## NbMoS3Se [P3m1], uniaxial [11-20] strain of +0.75%
r2SCAN+D3(BJ) results
volume: 19 Å³ per atom

## CdTiSO6 [P312]
HSE06 results
lowest q = 0 optical phonon frequency ν_opt (minus sign if imaginary): 93.76 cm-1

## V2Os [P-3m1]
HSE06 results
remark: without LO-TO splitting
maximum zone-center phonon frequency (no LO-TO splitting): 313 cm-1

## Mg2Ga [P-62m]
r2SCAN results
volume: 20 Å³ per atom
lab value: Mg2Ga (P-62c): volume 20.15 Å³/atom (diffraction)

## WV2S6 [R-3]
rVV10 results
lowest q = 0 optical phonon frequency ν_opt (minus sign if imaginary): 25.85 cm-1

## BaZnSi3 [I-4m2]
PBEsol results
remark: without LO-TO splitting
maximum zone-center phonon frequency (no LO-TO splitting): 363 cm-1

## LaNi4Zn [Cmmm], same cell size and shape as LaPd4Zn
LDA results
DOS within ~0.2 eV of E_F: 0.795 states/eV per atom

## Sc2InGaN4 [C2/m]
G0W0+BSE results
index of refraction n at a wavelength of 589 nm accounting for electron-hole attraction: 2.949

## Ag2Al2Se3S [C2]
LDA results
hole effective mass m_h* harmonically averaged over directions: 0.385 m_e
mixing energy relative to AgAlSe2 and AgAlS2 in the I-42d structure: 2.700 meV per atom

## AlSiCN [P3m1], uniaxial [11-20] strain of -0.8%
HSE06 results
computed minimum direct band gap: 5.394 eV

## TiNi5 [Cmmm], -3% uniaxial strain along [001]
MACE-MPA-0 (machine-learned potential) results
volume: 11 Å³ per atom

## Sc4AlN5 [I4/m]
HSE06 results
formation energy from the elements: -1.9 eV/atom

## Sr4AsSbBr2 [P2/m]
PET-OMat-S (machine-learned potential) results
volume: 36 Å³ per atom

## chalcopyrite CuInTe2, +1.8% shear deformation between [110] and [001]
CHGNet 0.3.0 (machine-learned potential) results
strain energy per atom: 0.086 meV per atom
shear component of the stress tensor: 0.049 GPa

## LaAuN [P4/nmm]
PBEsol results
electrical resistivity at 300 K: 33 μΩ-cm

## Al3AsSb2 [Pmm2]
r2SCAN results
calculated density: 4.073 g cm⁻³
mean distance to the closest neighbouring atom: 2.560 Å
a: 4.252 Å
cell parameter along the b axis: 12.77 Å
lattice constant c: 5.999 Å
mean Al-site bond distance (CN = 4): 2.605 Å

## Hf3C2N [I4/mmm]
HISS results
remark: without LO-TO splitting
maximum zone-center phonon frequency (no LO-TO splitting): 666 cm-1

## Ti4N3 [Cmmm]
PBEsol results
DOS within ~0.2 eV of E_F: 0.500 states/eV per atom
Hill-averaged shear modulus G_H: 129.7 GPa
Hill-averaged Young's modulus: 329.9 GPa
Poisson's ratio (Voigt–Reuss–Hill average): 0.272
v_L (polycrystal): 8.867 km/s
transverse acoustic velocity v_T in polycrystalline form: 4.963 km/s

## Cd3Mg3S2Se4 [P3m1]
r2SCAN+D3(BJ)-ATM results
hole effective mass m_h* harmonically averaged over directions: 0.522 m_e

## MgMn2P2 [P-3m1]
PBEsol results
remark: without LO-TO splitting
maximum zone-center phonon frequency (no LO-TO splitting): 443 cm-1

## GeP2 [Pa-3], under 8 GPa
r2SCAN results
a: 5.814 Å
calculated density: 4.549 g cm⁻³
mean distance to the closest neighbouring atom: 2.224 Å
shortest Ge–neighbor distance in the first coordination shell: 2.454 Å
d_max from Ge to its first coordination shell: 2.454 Å
change in cell volume: -7.525 %

## NaLi2AcP2 [P-3m1], ε_biax = -4.5% in the (0001) plane
r2SCAN results
volume: 19 Å³ per atom

## LaAuS2 [C2/m]
r2SCAN results
lowest q = 0 optical phonon frequency ν_opt (minus sign if imaginary): 56.57 cm-1
average electronic part of the relative permittivity: 5.837
direction-averaged n(0): 2.416

## BaSrAgZn [R3m]
LDA results
volume: 34 Å³ per atom

## AuPbSb [F-43m]
LDA results
DOS within ~0.2 eV of E_F: 0.311 states/eV per atom
⟨v_F⟩: 7.375 10⁵ m/s
Hill-averaged shear modulus G_H: 13.86 GPa
Hill-averaged Young's modulus: 39.18 GPa
C11: 113.0 GPa
C12: 55.89 GPa

## NbAsO5 [P4/n]
PBEsol results
volume: 13 Å³ per atom

## MgMnC2O6 [R-3]
M08-SO results
net spin moment: 0.5 μB/atom

## HfTaW4C4 [P2/m]
PBEsol results
average distance from Hf to its 6 nearest neighbors: 2.248 Å
average distance from Ta to its 6 nearest neighbors: 2.222 Å

## In2Te5 [I4/m], ε_biax = -3% in the (001) plane
HSE12s results
computed minimum direct band gap: 1.525 eV
strain energy per atom: 6.815 meV per atom
average of the two in-plane principal stresses (tension taken as positive): -1.159 GPa

## LaYO2 [R-3m]
WC results
computed E_gap: 0.0 eV

## In2Ga3BSb6 [Pmm2]
PET-OMat-S (machine-learned potential) results
remark: metallic, and in good metals electrons carry most of the heat; the lattice part leaves out scattering by electrons, so may be too high
lowest q = 0 optical phonon frequency ν_opt (minus sign if imaginary): 32.03 cm-1
isotropic average of the lattice thermal conductivity tensor at 300 K: 6.523 W/m-K
average lattice thermal conductivity of the isotopically pure crystal at 300 K: 6.598 W/m-K

## B5N3PAs [Imm2], +2.25% shear deformation between [001] and [100]
SG4 results
strain energy per atom: 3.186 meV per atom
shear component of the stress tensor: 5.536 GPa